Computed values

Ba2IrZnN in P4/mmm by r²SCAN -> volume 25.6 Å^3/atom
GaAl$_{3}$P$_{2}$Sb$_{2}$ in R3m, No. 160 by r²SCAN -> volume 24.7 Å^3/atom
Mg2Zn3S5 in Imm2 by PET-OMAD-S (machine-learned potential) -> volume 20.5 Å^3/atom
Ba2MgAu in P3m1 by WC -> volume 39.2 Å^3/atom
cesium sodium iodide CsNa$_{2}$I$_{3}$ in P$\bar{3}$m1, No. 164 by HSE -> volume 41.4 Å^3/atom
magnesium mercury sulfide MgHgS$_{2}$ in Pmn2$_{1}$, No. 31 by r²SCAN -> volume 22.6 Å^3/atom
rubidium platinum carbide Rb$_{2}$PtC$_{2}$ in P$\bar{3}$m1, No. 164 by HSE -> volume 26.7 Å^3/atom; vs experiment: volume 26.08 Å³/atom (diffraction)
Cu$_{2}$CdGeSe$_{2}$Te$_{2}$ in C2, No. 5 by LDA -> volume 25.1 Å^3/atom
Cd$_{2}$Mg$_{2}$S$_{3}$Se in Pmm2, No. 25, at a pressure of 2 GPa by CHGNet 0.3.0+D3(BJ) (machine-learned potential) -> volume 23.6 Å^3/atom
InGa4N3As2 in R3m by PET-OMAD-S (machine-learned potential) -> volume 16.3 Å^3/atom
Li$_{2}$Nb$_{2}$Se$_{3}$S in P3m1, No. 156, -1.5% [11$\bar{2}$0] uniaxial strain by HSE -> volume 17.1 Å^3/atom
Ba2RuH6 in Fm-3m by MS-B86bl -> volume 14.6 Å^3/atom
Pd-Al compound PdAl$_{2}$ in Fm$\bar{3}$m, No. 225 by PET-OMAD-S (machine-learned potential) -> volume 17.0 Å^3/atom
FePtNi in I4mm, +1.6% biaxial strain in the (110) plane by GGA-PBEsol -> volume 12.6 Å^3/atom
lithium bismuth titanium oxide LiBiTi$_{2}$O$_{6}$ in Pmm2, No. 25 by GGA-PBEsol -> volume 13.0 Å^3/atom
Mg$_{6}$S$_{5}$Se in C2/m, No. 12 by r²SCAN -> volume 18.1 Å^3/atom